With DFT (r2SCAN), we obtain for a (111) slab of NiRh3Zn4 (P4/mmm, no. 123) (treated as non-magnetic) a work function of 4.71 eV.

With hybrid DFT (HSE06), we obtain for NaO2Y (C2/c, no. 15) a calculated least direct gap of 5.99 eV.

With DFT (r2SCAN), we obtain for B3NiTa3 (Cmcm, no. 63) a volume of 11.1 Å³/atom.

Calculations on chalcopyrite CuAlS2 (I-42d) with r2SCAN+rVV10 yield a bulk modulus of 91 GPa. When it is measured, the bulk modulus is 94 GPa (chalcopyrite).

Calculations on Bi2MgO6 (P42/mnm, no. 136) with hybrid DFT (HSE06) yield a calculated band gap of 1.04 eV. In the lab, it shows a band gap of 1.66 eV (trirutile, powder, UV-Vis diffuse reflectance).

Calculations on Co6Dy3Ge5 (Immm, no. 71) with DFT (r2SCAN) yield a shear modulus of 70 GPa and a Young's modulus of 175 GPa.

Calculations on a (111) slab of Heusler AlCo2Ti with DFT (r2SCAN) yield a surface energy of 2.86 J/m2.

Calculations on B2BaCuO5 (C2, no. 5) (double counting: fixed, bands: r2scan, kelvin: 600) with r2SCAN+DMFT at 600 K with a fixed double counting, paramagnetic yield a paramagnet's gap by DMFT of 3.0 eV, a paramagnet's largest lasting local moment along one axis by DMFT of 0.81 μB and a largest instantaneous local moment along one axis by DMFT of 0.91 μB.